Simulation summary

Crystal	Symmetry	System	expt.	Theory	Remark	Result
MgCdHg3S5	No. 44	(100) surface plane, 8.3 Å thick film	-	CHGNet 0.3.0 (machine-learned potential)	-	surface energy γ 0.17 J m⁻²
titanium orthosilicate	No. 65	-	-	SevenNet-0 (machine-learned potential)	-	bulk modulus B 240 GPa
ordered Hf0.5Ti0.5Si	No. 26	-	-	GGA-PBEsol	-	a-axis length 3.691 Å; b 5.098 Å; lattice parameter c 6.672 Å; density ρ 7.473 g/cm^3; nearest-neighbor distance averaged over all atoms 2.517 Å; smallest interatomic separation 2.415 Å
Si2CGe	No. 25	neutral germanium vacancy defect, 32 atoms/cell	-	GFN1-xTB (tight binding)	-	density of electronic states g(E) within roughly 0.4 eV on either side of the Fermi level 0.243 states/eV per atom
Hf2Au	I4/mmm	Nb substituting for Hf, 25% Nb	-	GGA-PBEsol	-	density of electronic states g(E) within roughly 0.4 eV on either side of the Fermi level 0.805 states/eV per atom
Ba2TiNbS6	No. 164	-	-	GGA-PBEsol	-	theoretical electronic band gap 0.00 eV
C54-titanium disilicide	-	(001) surface plane, 8.4 Å thick film	TiSi2 (Fddd): work function 3.95 eV	optB86b-vdW	-	vacuum work function 3.90 eV
TiTaSi4	P21/m	Bi substituting for Si (site 2 of 4), 12.5% Bi	-	GGA-PBEsol	-	mean dopant–neighbour distance over the 6 closest atoms 2.881 Å; volumetric strain based on volume per atom 11.80 %
ReFe3	-	(0001) film, about 10 Å thick ({0001} on the underlying hexagonal axes), with Os for the outermost Fe	-	GGA-PBEsol	doubtful	vacuum work function 5.43 eV
vulcanite CuTe	Pmmn	sheet, 1 layer	-	MACE-MPA-0 (machine-learned potential)	doubtful: it includes the strain energy of another functional's geometry	ΔEf -0.07 eV/atom
Bi3Y2LuO9	No. 157	-	-	SevenNet-0 (machine-learned potential)	-	bulk modulus B 119 GPa
cubic indium nitride	-	(110) surface plane, 10.7 Å thick film	bulk InN (zincblende, F-43m): band gap 0.61 eV (direct)	GGA-PBE	-	theoretical lowest direct band-gap energy E_dir 0.433 eV
fcc Ir	Fm-3m	neutral N interstitial, 27-atom cell, from the pure elements	-	PET-OMat-S (machine-learned potential)	-	formation enthalpy 3.07 eV
VMn	No. 221	-	volume 12.19 Å³/atom (diffraction)	PET-OMAD-S (machine-learned potential)	-	average volume per atom 11.4 Å³ per atom
RuCuAl	No. 216	(110) surface plane, 9.9 Å thick film	-	PW91	-	vacuum work function 3.66 eV
BAs	P63/mmc	sheet, 1 layer	-	LDA	-	E_vac − E_VBM 5.16 eV
ordered NbAs1.5P0.5	-	thin (010)-oriented layer, around 8 Å in thickness, indices relative to the ordered structure's axes, outermost As exchanged for Si	-	GGA-PBEsol	doubtful: the cells may differ in a second way, such as a distortion that only some of them made, so their differences needn't come from the stated change	dNN between a substituted site and the rest of the film 2.541 Å
YGe3	No. 63	(001) surface plane, 5.8 Å thick film	-	r²SCAN	-	density of electronic states g(E) within roughly 0.2 eV on either side of the Fermi level 0.560 states/eV per atom
In2GaN3	P3m1	-	-	LDA	-	theoretical ε(lowest unoccupied) − ε(highest occupied) 0.066 eV
In4Al3GaS2Se6	No. 156	-	-	revPBE+D3(BJ)	doubtful: it includes the strain energy of another functional's geometry	ΔEf -0.55 eV/atom
alpha-lithium iodate	-	neutral fluorine at an interstitial site, 30 atoms/cell	undoped LiIO3 (P63): band gap 4.37 eV (room-temperature experimental gap)	MS2	-	theoretical width of the largest electronic gap close to EF 3.343 eV; theoretical ε(lowest unoccupied) − ε(highest occupied) 0.000 eV
CaCo2Ge2	No. 139	(101) surface plane, 3.7 Å thick film	-	optB86b-vdW	doubtful: it includes the strain energy of another functional's geometry	surface energy γ 1.64 J m⁻²
hexagonal Na3Bi	P63/mmc	(0001) surface, 14.4 Å film	Na3Bi (P63/mmc): band gap 0.36 eV (film, 1 layer, 5 K, scanning tunnelling spectroscopy)	HSE06	-	theoretical electronic band gap 0.46 eV
O1-NiO2	P-3m1	-	-	LDA	doubtful	mh* (harmonic average over directions) 3.429 m_e